Calculated properties

## Ga4Ir2RuSr (R-3m, #166), copper on the ruthenium site, 1 out of 4
r2SCAN meta-GGA results
density of states within about 0.4 eV of the Fermi energy: 0.357 states/eV per atom

## Nb3TiCN3 (Pm-3m, #221)
AM05 results
density of states within about 0.4 eV of the Fermi energy: 0.468 states/eV per atom

## SrCu (Pnma), neutral Sr interstitial, 32-atom cell
DFT (PBEsol) results
density of states within about 0.4 eV of the Fermi energy: 0.586 states/eV per atom

## AlSb (F-43m)
DSH results
calculated widest gap in the density of states around E_F: 1.866 eV
calculated energy gap between occupied and unoccupied states: 1.866 eV
measured: band gap = 1.68 eV (27 K)

## PtS2 (P63mc, #186)
PET-OMat-S+D3(BJ) (machine-learned potential) results
volume: 18.3 Å³/atom
measured: PtS2 (P-3m1): volume = 18.26 Å³/atom (diffraction)

## A15 Mo3Ge (Pm-3n), Ni substituting for Ge, 1 in 8
DFT (PBEsol) results
substitution energy E_sub: 0.52 eV

## AuBaSbTe3 (P21/m, #11), (010) facet, 11.1 Å thin film
HSEsol results
electron affinity: 3.54 eV

## alpha-Rb2Te (Pnma, #62), (110) facet, 9.4 Å thin film
BEEF-vdW results
calculated energy gap: 1.26 eV
measured: bulk Rb2Te (phase not stated): band gap = 3.3 eV

## MoW2ZrSe7S (Pm, #6)
HSE06+D3(BJ) results
remark: doubtful: it includes the strain energy of another functional's geometry
formation energy per atom: -0.78 eV atom⁻¹

## W2SSeTe2 (P3m1, #156), bismuth on the selenium site, 1 out of 4
DFT-LDA results
remark: doubtful: it includes the strain energy of another functional's geometry
substitution energy E_sub: 2.25 eV

## SnNbY (P4/nmm, #129)
DFT (PBEsol) results
lowest Γ-point phonon frequency excluding acoustic modes (imaginary reported as negative): 82.96 1/cm

## ZrPdAg (I4mm)
rev-vdW-DF2 results
remark: doubtful: it includes the strain energy of another functional's geometry
formation energy per atom: -0.49 eV atom⁻¹

## Ni5RhTi6 (C2/m, #12)
MACE-MPA-0 (machine-learned potential) results
G_Hill: 29.81 GPa
Young's modulus E in the Hill approximation: 83.45 GPa
Voigt-Reuss-Hill Poisson ratio ν_VRH: 0.400
longitudinal wave speed c_L in a polycrystal: 5.099 km/s
isotropic aggregate V_S: 2.083 km/s
θ_D from the mean sound velocity: 292.9 K

## Al4Ni2Rh (C2/m, #12)
DFT (PBEsol) results
density of states within about 0.4 eV of the Fermi energy: 0.242 states/eV per atom

## UCuGe (P-6m2), (11-20) surface, 6.1 Å film
HSE06 hybrid DFT results
workfunction: 3.89 eV

## CrW (Imma, #74), (001) facet, 12.8 Å thin film
BLYP results
workfunction: 4.10 eV

## VTi2Si2 (P4/mbm, #127)
r2SCAN meta-GGA results
density of states within about 0.2 eV of the Fermi energy: 0.495 states/eV per atom

## SrRh2O6 (P-31m), (11-20) surface, 10.4 Å film
r2SCAN+D3(BJ)-ATM results
maximum local spin moment: 0.702 Bohr magnetons

## SrMg2Pt (R3m), (11-20) surface, 13.8 Å film
PET-MAD-S 1.6 (machine-learned potential) results
γ_surf: 0.76 J m⁻²

## SnInAgSe4 (Imma, #74)
mBEEF results
remark: doubtful: it includes the strain energy of another functional's geometry
formation energy per atom: -0.38 eV atom⁻¹

## SnSrS2 (P21/m, #11), (010) facet, 6.2 Å thin film
DFT (PBEsol) results
mean distance to the closest neighbouring atom: 2.614 Å
extent of the slab's atomic coordinates along the surface normal: 4.637 Å
minimum distance between any two atoms: 2.417 Å

## In2BaO4 (Fd-3m, #227), neutral native oxygen interstitial, calculated in a cell of 28 atoms
RS-DDH results
calculated widest gap in the density of states around E_F: 3.660 eV
calculated energy gap between occupied and unoccupied states: 3.660 eV
measured: undoped In2BaO4 (monoclinic, P21/c): band gap = 2.8 eV (powder, diffuse reflectance)

## A15 Mo3Si (Pm-3n, #223), nickel on the silicon site, 1 out of 8
r2SCAN meta-GGA results
unit-cell parameter a: 4.886 Å
mean dopant–neighbour distance over the 12 closest atoms: 2.724 Å
per-atom volume change ΔV/V_0: -0.242 %

## Hf3C2 (R-3m, #166), (11-20) facet, 6.5 Å thin film
r2SCAN meta-GGA results
calculated energy gap: 0.00 eV

## GeSiO4 (P-421m), neutral Si vacancy, 24-atom cell, from the pure elements
r2SCAN meta-GGA results
formation energy E_f: 15.24 eV

## Ti6N5 (C2/m, #12), (110) facet, 4.3 Å thin film
r2SCAN meta-GGA results
γ_surf: 2.67 J m⁻²

## In2Sb2Se3Te3 (C2/m, #12), two-dimensional crystal, 1L nanosheet
DFT-LDA results
remark: doubtful
workfunction: 5.51 eV

## GaLaSe2 (Cmcm, #63)
HSE06 hybrid DFT results
calculated energy gap: 0.00 eV

## MoMn2Al (P4/mmm), (110) surface, 4.2 Å film
DFT (PBEsol) results
remark: doubtful
γ_surf: 2.31 J m⁻²

## Ag3AuPt2 (P-3m1, #164)
EAM (force field) results
G_Hill: 42.15 GPa
Young's modulus E in the Hill approximation: 115.5 GPa
c11: 257.2 GPa
c12: 143.8 GPa
c13: 102.7 GPa
c33: 174.1 GPa

## In6PAs5 (R3, #146), neutral arsenic vacancy (site 3 of 3), 48-site supercell, all Δμ = 0 relative to the elemental phases
DFT-LDA results
remark: doubtful: it includes the strain energy of another functional's geometry
formation energy E_f: 2.72 eV

## SnSrRb2Te4 (I-42m, #121), (001) facet, 11.9 Å thin film
r2SCAN+SOC results
remark: doubtful: it includes the strain energy of another functional's geometry
γ_surf: 0.47 J m⁻²